When unstrained Cl2Co2O5Sr3 (I4/mmm) is measured, the volume is 15.33 Å³/atom (diffraction). PBEsol gives Cl2Co2O5Sr3 in I4/mmm, #139 (+2% equibiaxial strain in (001)) an average volume per atom of 15 Å³/atom.

EAM (force field) predicts that CoCuFe2 in Cmcm, #63 has an average volume per atom of 12 Å³/atom.

PBEsol predicts that MoSi8W3 in C2/m, #12 (-1.5% equibiaxial strain in (001)) has an average volume per atom of 13 Å³/atom.

PBEsol gives Co4GeSi in P-6m2, #187 (at p = 2.5 GPa) an average volume per atom of 11 Å³/atom.

PBE gives C2HfZr in R-3m, #166 (at p = 10 GPa) an average volume per atom of 12 Å³/atom.

r2SCAN gives C5Nb2TaW3 in Cm, #8 (-1% equibiaxial strain in (010)) an average volume per atom of 12 Å³/atom.

PBEsol gives O6PbSr2Ti in P4/mmm, #123 an average volume per atom of 14 Å³/atom.

PBEsol predicts that HgPbS2 in P4/mmm, #123 has an average volume per atom of 23 Å³/atom.

PET-OMat-S (machine-learned potential) gives CrAl2B2 in Imm2 an average volume per atom of 12 Å³/atom.

PBEsol gives Pb6SeTe5 in P-3m1, #164 (+1% axial strain in the [11-20] direction) an average volume per atom of 33 Å³/atom.

Experimentally, H3O9P3Sc2 (P63/m) has a volume of 13.52 Å³/atom (293 K, diffraction). PBE gives H3O9P3Sc2 in P6_3/m, #176 an average volume per atom of 15 Å³/atom.

Tersoff (force field) predicts that SiGe in P3m1 (+1.5% uniaxial strain along [0001]) has an average volume per atom of 21 Å³/atom.

rigid-ion Morse (force field) gives Mg4O8SiSn in P2/m, #10 an average volume per atom of 10 Å³/atom.

PBE gives BaAl2ZrO6 in P4/mmm an average volume per atom of 11 Å³/atom.

In experiments on unstrained AuNb3 (Pm-3n), the volume is 17.73 Å³/atom (diffraction). r2SCAN gives A15 AuNb3 (-2% axial strain in the [111] direction) an average volume per atom of 18 Å³/atom.

In experiments on unstrained Fe3Te3Tl (P63/m), the volume is 22.84 Å³/atom (diffraction). CHGNet 0.3.0 (machine-learned potential) predicts that Fe3Te3Tl in P6_3/m, #176 (+1.6% axial strain in the [0001] direction) has an average volume per atom of 24 Å³/atom.